Computed values

Q: What does r2SCAN give for La$_3$Pd$_2$O$_7$ (space group I4/mmm, #139)?
A: The cell volume per atom is 13.8 A^3/atom.

Task: estimate the LDA result for LiO$_2$Br (space group P4$_2$/ncm, #138) (+2.4% (001) biaxial strain) (remark: doubtful: it relaxed to a cell whose proportions differ from the given one's by over 8%).
Answer: cell volume per atom 12.5 A^3/atom

Task: estimate the MACE-MPA-0 (machine-learned potential) result for FeCo$_4$Ga$_3$ (space group Pmmm, #47).
Answer: cell volume per atom 11.9 A^3/atom

Task: estimate the HSE06 result for In$_2$Ga$_3$P$_4$As (space group Cm, #8) (under uniaxial strain of -1% in the [100] direction).
Answer: cell volume per atom 22.7 A^3/atom

As measured, C10H4N2S2 (P-1) has a volume of 12.78 Å³/atom (173 K, diffraction).
Q: What does HSE06+D3(BJ) give for C10H4N2S2 (space group P-1)?
A: The cell volume per atom is 12.5 A^3/atom.

In the lab, unstrained CuNbO3 (C2/m) shows a volume of 13.54 Å³/atom (diffraction).
Task: estimate the PBEsol result for CuNbO$_3$ (space group P2$_1$/c, #14) (+1% (001) biaxial strain).
Answer: cell volume per atom 11.0 A^3/atom

When YVO4 (I41/amd) at ambient pressure is measured, the volume is 13.28 Å³/atom (diffraction).
Q: What does HSE06 give for scheelite-type yttrium orthovanadate (P = 3 GPa)?
A: The cell volume per atom is 11.5 A^3/atom.

Q: What does PBEsol give for LiBSe$_2$ (space group I$\bar{4}$2d, #122) (under uniaxial strain of -1.5% in the [001] direction)?
A: The cell volume per atom is 17.4 A^3/atom.

Task: estimate the HSE06 result for Al$_7$NSb$_6$ (space group I$\bar{4}$m2, #119).
Answer: cell volume per atom 25.5 A^3/atom

Q: What does LDA give for Ca2HgO2I2 (space group C2/m)?
A: The cell volume per atom is 22.2 A^3/atom.

Q: What does r2SCAN give for CuV$_2$O$_6$ (copper metavanadate) (space group P$\bar{1}$, #2) (-1.6% (001) biaxial strain)?
A: The cell volume per atom is 11.8 A^3/atom.

Q: What does PBEsol give for InGeSb (space group Cm)?
A: The cell volume per atom is 24.1 A^3/atom.